Simulation summary

MnSi6V2 [No. 21]; r2SCAN; max. atomic moment 1.18 Bohr magnetons; Js 0.10 T; magnitude of the spin polarisation of the Fermi-level density of states 83 %; ferromagnetic stabilization energy relative to the lowest competing magnetic order 19 meV per magnetic atom
Cu6Pd8Ta [No. 162]; r2SCAN; ΔHf -0.09 eV per atom
Ag24AlF48GdRh6 [No. 1]; HSE06; calculated direct gap Eg^dir 2.62 eV
NdNiO3 [No. 62]; r2SCAN; ΔHf -2.46 eV per atom
2H-tungsten sulfoselenide; HSE06; calculated direct gap Eg^dir 2.15 eV [experimental value: WSeS (alloy, P63/mmc): optical gap = 1.77 eV (1 layer, micro-photoluminescence peak)]
Ga2IrTi2 [No. 139]; r2SCAN; ΔHf -0.50 eV per atom
LiNa2NbO4 [No. 13]; r2SCAN; stabilization energy due to electron self-trapping 0.84 eV; separation between the self-trapped electron level and the bottom of the conduction band 2.09 eV; depth of the small electron polaron state localised on niobium 2.09 eV
HfSe6SrY2 [No. 12]; r2SCAN+rVV10; volume 28.2 Å³ per atom